{"formula": "Ba2TcO4", "sg": "I4/mmm", "xc": "r2SCAN", "density of states within about 0.2 eV of the Fermi level [states/eV per atom]": 0.368}
{"formula": "CH3N3O2S", "sg": "P-1, No. 2", "case": "[001] axis strained uniaxially by +1%", "xc": "r2SCAN+D3(BJ)", "energy relative to the unstrained cell [meV/atom]": -0.003, "uniaxial stress, positive in tension [GPa]": 0.057}
{"formula": "orthorhombic tridymite (SiO2)", "sg": "C2221, No. 20", "case": "[100] axis strained uniaxially by +1%", "xc": "WC", "computed smallest direct gap [eV]": 6.067, "observed": "unstrained SiO2 (P42/mnm): optical gap 8.75 eV (single crystal, 290 K, optical absorption threshold)"}
{"formula": "AgGaTe2", "sg": "I-42d", "xc": "r2SCAN", "shear modulus (Hill average) [GPa]": 18.12, "Young's modulus (Hill average) [GPa]": 48.12, "elastic constant C11 [GPa]": 63.15, "elastic constant C12 [GPa]": 38.01, "elastic constant C13 [GPa]": 39.46}
{"formula": "Mg2Pt9Au", "sg": "P4/mmm, No. 123", "xc": "r2SCAN", "elastic constant C33 [GPa]": 285.2, "elastic constant C44 [GPa]": 75.55, "Poisson's ratio (Hill average)": 0.358, "longitudinal speed of sound in a polycrystal [km/s]": 4.133, "transverse speed of sound in a polycrystal [km/s]": 1.944, "elastic Debye temperature [K]": 262.0}
{"formula": "Ga4Se3S", "sg": "Cm", "case": "Cm order with 44% unlike pairs", "xc": "HSE06+D3", "energy relative to the Cm order with 39% unlike pairs [meV/atom]": -1.360}
{"formula": "Hf4Si2CP", "sg": "P-3m1", "xc": "PBEsol", "formation energy [eV per atom]": -0.85}
{"formula": "Ta4Co7Ag", "sg": "R-3m, No. 166", "case": "[1-100] axis strained uniaxially by -3%", "xc": "EAM (force field)", "volume [Å³ per atom]": 13.6}